We ran HSE06 on a sheet of Sc2Ge2S5 and found that its computed minimum vertical band gap is 1.453 eV.

When β-LaSc3B4O12 (R32) (-2% uniaxial strain along [1-100]) is calculated with WC, the computed minimum vertical band gap is 4.353 eV.

We ran PW91 on ZrSiC2 (P3m1) (constrained to the NbSiC2 lattice) and found that its computed minimum vertical band gap is 0.595 eV.

When SiGe (P3m1) (+1.2% biaxial strain in the (0001) plane) is calculated with B3PW91, the computed minimum vertical band gap is 1.649 eV.

When AlGaAsSb (R3m) (3 GPa) is calculated with PBE0@PBE, the computed minimum vertical band gap is 1.700 eV.

When Zr2PbSnO6 (P4/mmm) is calculated with PBEsol, the computed minimum vertical band gap is 1.988 eV.

We ran PBE0 on cubic TiSrO3 (4 GPa) and found that its computed minimum vertical band gap is 4.398 eV. Experimentally, TiSrO3 (cubic perovskite, Pm-3m) at ambient pressure has a smallest direct gap of 3.75 eV (Γ-Γ).

When AlScN2 (P4/mmm) ((100) biaxial strain, ε = +3%) is calculated with HSE06, the computed minimum vertical band gap is 1.758 eV.

When HgZnSSe (R3m) is calculated with HSE06@PBE, the computed minimum vertical band gap is 1.049 eV.

When Be2MgP2 (P-3m1) is calculated with PBE, the computed minimum vertical band gap is 2.750 eV.

We ran B3LYP on BaSrZr2O6 (P4/mmm) and found that its computed minimum vertical band gap is 5.256 eV.

We ran HSE06@PBE on Al4P3As (P-4m2) ((001) biaxial strain, ε = +1.5%) and found that its computed minimum vertical band gap is 2.103 eV.

When t-Se is calculated with HSE06, the computed minimum vertical band gap is 1.819 eV. Measurements on Se (P3121) find a smallest direct gap of 1.95 eV (at an unstated temperature).

We ran r²SCAN+rVV10 on Al3B3N5As (Amm2) and found that its computed minimum vertical band gap is 1.069 eV.

We ran HSEsol on cubic antiperovskite SnCa3O (applied [001]–[110] shear of +3.6%) and found that its computed minimum vertical band gap is 0.328 eV.

When AlGaSb2 (P3m1) is calculated with GW (G₀W₀@PBE), the computed minimum vertical band gap is 0.641 eV.

We ran GW (G₀W₀@PBEsol) on cubic perovskite TiBaO3 (ε_[001] = +3%, uniaxial) and found that its computed minimum vertical band gap is 3.222 eV. In the lab, unstrained TiBaO3 (Pm-3m) shows a band gap of 3.41 eV (thermal gap from high-temperature equilibrium conductivity (above 600 C), conductivity minimum vs PO2).

When Hf3ZrO8 (Amm2) (-0.75% biaxial strain in the (001) plane) is calculated with PBE, the computed minimum vertical band gap is 4.518 eV.

We ran LDA on LuLaO3 (P3m1) (uniaxially strained by +1.5% along [11-20], zero transverse strain) and found that its computed minimum vertical band gap is 4.277 eV. When unstrained LuLaO3 (perovskite, Pnma) is measured, the optical gap is 5.6 eV.

We ran PBE+D4 on AlGa2InSe4 (P3m1) ((0001) biaxial strain, ε = +2%) and found that its computed minimum vertical band gap is 0.427 eV.

When wurtzite CdS ((0001) biaxial strain, ε = +1.6%) is calculated with PBEsol, the computed minimum vertical band gap is 0.924 eV. When unstrained CdS (hexagonal, P63mc) is measured, the band gap is 2.42 eV.

When a sheet of Bi5SbSeTe8 is calculated with HSE06@PBE, the computed minimum vertical band gap is 1.450 eV.

We ran PBEsol on AlScO3 (R3c) and found that its computed minimum vertical band gap is 4.814 eV.

We ran HSE06@PBE on SnCs4S4 (P-43m) and found that its computed minimum vertical band gap is 3.484 eV.